At the PET-OMat-S (machine-learned potential) level, ScNb2O6 (scandium niobium oxide) [P21] (under uniaxial strain of +2% in the [100] direction) shows a volume of 12.4 Å³/atom.
At the r²SCAN level, the Os-Rh-Pt-Ni compound OsRhPtNi [Pmmm] shows a volume of 13.5 Å³/atom.
At the r²SCAN level, the V-Re compound VRe2 [Fd-3m] (remark: doubtful) shows a volume of 15.7 Å³/atom.
According to vdW-DF3-opt2, lithium hexafluorohafnate [P-31m] (pressurized to 3 GPa) has a volume of 10.5 Å³/atom. As measured, Li2HfF6 (P-31m) at ambient pressure has a volume of 11.06 Å³/atom (293 K, diffraction).
At the r²SCAN level, SrTa4O11 (strontium tantalum oxide) [P6322] (pressurized to 16 GPa) shows a volume of 12.2 Å³/atom. As measured, SrTa4O11 (P6322) at ambient pressure has a volume of 13.05 Å³/atom (295 K, diffraction).
At the PBEsol level, FeCoNi2B4 (iron cobalt nickel boride) [Pm] (under uniaxial strain of -3% in the [100] direction) shows a volume of 7.6 Å³/atom.
According to vdW-DF2, Zr3O (zirconium oxide) [R-3c] has a volume of 19.1 Å³/atom. Measurements on it find a volume of 17.83 Å³/atom (diffraction).
At the MACE-MPA-0 (machine-learned potential) level, TiMoN2 (titanium molybdenum nitride) [P-3m1] shows a volume of 9.9 Å³/atom.
According to MS1, CeCu2Sn2 [I4/mmm] has a volume of 20.9 Å³/atom.
At the MACE-MPA-0 (machine-learned potential) level, Nb11Ru [Immm] (-3% uniaxial strain along [010]) shows a volume of 17.5 Å³/atom.
According to PET-OMAD-S (machine-learned potential), MgHg3STe3 [Pmm2] has a volume of 31.3 Å³/atom.
According to mBEEF, TlIF6 [R-3m] has a volume of 18.8 Å³/atom.
At the PBEsol level, ordered Hf0.5Ti0.5NiSi [Amm2] ((001) plane strained biaxially by +1.5%) shows a volume of 14.3 Å³/atom.
According to r²SCAN+D4+SOC, Rb2SrCdP2 (rubidium strontium cadmium phosphide) [P-4m2] has a volume of 31.3 Å³/atom.
According to AM05, A15 Nb3Al [Pm-3n] (at 4.5 GPa) has a volume of 16.5 Å³/atom.
According to HSE12s, Sc3CoGa3Ge2 (scandium cobalt gallium germanide) [P-62m] (under uniaxial strain of -1.5% in the [1-100] direction) has a volume of 16.5 Å³/atom.
According to HISS, Ni3AgSn2Sb (nickel silver tin antimonide) [Cm] ((100) plane strained biaxially by +1.5%) has a volume of 17.2 Å³/atom.
At the r²SCAN level, the Pd-Li compound PdLi4 [Immm] shows a volume of 16.1 Å³/atom.
At the HSE06+D3 level, C2Cl4N3P [Cmcm] (pressurized to 1 GPa) shows a volume of 18.8 Å³/atom.
At the PBEsol level, ordered Cd0.25Zn0.75S0.5Te0.5 [R3m] shows a volume of 24.7 Å³/atom.
According to r²SCAN+SOC, HfTiZr4Si4 [P4/m] has a volume of 18.1 Å³/atom.
At the r²SCAN level, YSc2Al2N5 (yttrium scandium aluminum nitride) [R3m] shows a volume of 10.8 Å³/atom.
At the PBEsol level, LiCsTeBr4Cl2 [C2] (pressurized to 8 GPa) shows a volume of 24.4 Å³/atom.
According to r²SCAN, the Nb-Al compound Nb8Al [I4/mmm] has a volume of 17.8 Å³/atom.
At the PBEsol level, BiBa2AsO6 [Fm-3m] shows a volume of 14.4 Å³/atom.
According to rVV10, C11H17NO3 [P1] (under uniaxial strain of -1.5% in the [001] direction) has a volume of 8.2 Å³/atom. In the lab, unstrained C11H17NO3 (P1) shows a volume of 8.79 Å³/atom (150 K, diffraction).
At the EAM (force field) level, the Fe-Au compound Fe3Au8 [C2/m] shows a volume of 15.4 Å³/atom.
According to r²SCAN, HgLi2GeS3Se [P1] (P1 site ordering, fraction of unlike pairs = 50%) has a volume of 22.2 Å³/atom.
According to MACE-MPA-0 (machine-learned potential), fcc Fe [Fm-3m] (-0.5% uniaxial strain along [110]) has a volume of 10.3 Å³/atom. When unstrained Fe (Fm-3m) is measured, the volume is 11.58 Å³/atom (diffraction).
According to r²SCAN, the Y-Co-Sn compound Y3Co2Sn3 [C2/m] ((001) plane strained biaxially by -2.25%) has a volume of 21.6 Å³/atom.
According to MACE-MPA-0 (machine-learned potential), BePb2SnTe4 (beryllium lead tin telluride) [P2/m] has a volume of 31.0 Å³/atom.
According to HSE12s, the Y-Mg-Al compound YMgAl4 [F-43m] has a volume of 19.5 Å³/atom.